{"formula": "ordered NbAs0.25P0.75", "sg": "C2, No. 5", "case": "-0.8% biaxial strain in the (001) plane", "xc": "GGA-PBEsol", "cell volume per atom [A^3/atom]": 15.7}
{"formula": "chalcopyrite MgSiAs2", "xc": "HSE06@PBE", "theoretical minimum vertical band gap [eV]": 1.845, "experiment": "optical gap = 1.83 eV (at an unstated temperature)"}
{"formula": "copper molybdenum sulfide Cu2MoS4", "case": "ultrathin sheet", "xc": "GGA-PBEsol", "conduction band minimum below the vacuum level [eV]": 4.48}
{"formula": "ordered Al0.25In0.75N", "sg": "P-43m, No. 215", "xc": "SevenNet-l3i5 (machine-learned potential)", "cell volume per atom [A^3/atom]": 14.5}
{"formula": "intermetallic MnFe6Co", "sg": "P4/mmm, No. 123", "case": "P4/mmm order with 0% unlike pairs", "xc": "r2SCAN+rVV10", "magnetization M [Bohr magnetons per atom]": 2.64}
{"formula": "cubic perovskite SrCoO3", "sg": "Pm-3m", "case": "-0.5% biaxial strain in the (001) plane", "xc": "RPBE", "magnetization M [Bohr magnetons per atom]": 0.48, "experiment": "unstrained SrCoO3 (cubic perovskite, Pm-3m): saturation moment per atom = 0.5 μB"}
{"formula": "Hf1 S1 Se1", "sg": "P3m1, No. 156", "xc": "DFT-LDA", "E_f [eV atom⁻¹]": -1.52}
{"formula": "Ga2NP", "sg": "P-6m2", "xc": "rVV10", "remark": "doubtful", "DOS within ~0.2 eV of EF [states/eV per atom]": 0.095}
{"formula": "ordered Ge1.5Si1.5N4", "sg": "C2, No. 5", "case": "-2.4% biaxial strain in the (010) plane", "xc": "PBE0@PBE", "theoretical energy band gap [eV]": 5.12}
{"formula": "Al2 N1 P1", "sg": "P3m1, No. 156", "xc": "r2SCAN meta-GGA", "frequency of the lowest Γ-point optical mode (negative values denote imaginary frequencies) [cm^-1]": 159.5}
{"formula": "F3 O1 V1", "sg": "P21/c, No. 14", "case": "-0.75% biaxial strain in the (010) plane", "xc": "PBE+D3(BJ)", "cell volume per atom [A^3/atom]": 13.8, "experiment": "unstrained F3 O1 V1 (P21/c): volume = 13.02 Å³/atom (183 K, diffraction)"}
{"formula": "GeSi3", "sg": "P3m1", "xc": "GGA-PBEsol", "remark": "without LO-TO splitting", "highest Γ-point phonon frequency [cm^-1]": 489, "experiment": "Si0.75Ge0.25 (diamond-type random alloy, Fd-3m): highest zone-centre phonon = 502 cm⁻¹ (film, 300 K, Raman scattering)"}
{"formula": "C1 Hf2 Si1", "sg": "Pmmn, No. 59", "case": "at 12 GPa", "xc": "r2SCAN meta-GGA", "cell volume per atom [A^3/atom]": 14.6}
{"formula": "In4PAs2Sb", "sg": "Pm", "case": "+1.5% biaxial strain in the (001) plane", "xc": "GGA-PBEsol", "total energy per atom referenced to zero strain [meV atom⁻¹]": 4.181, "average in-plane stress (σxx + σyy)/2 (tensile > 0) [GPa]": 1.539}
{"formula": "scandium aluminum oxide ScAlO3", "sg": "P4/mbm, No. 127", "xc": "MACE-MPA-0 (machine-learned potential)", "cell volume per atom [A^3/atom]": 9.6, "experiment": "ScAlO3 (Pnma): volume = 9.30 Å³/atom (diffraction)"}
{"formula": "Th2AsPTe2", "sg": "P-4m2", "xc": "PBEsol+SOC", "DOS within ~0.2 eV of EF [states/eV per atom]": 0.281}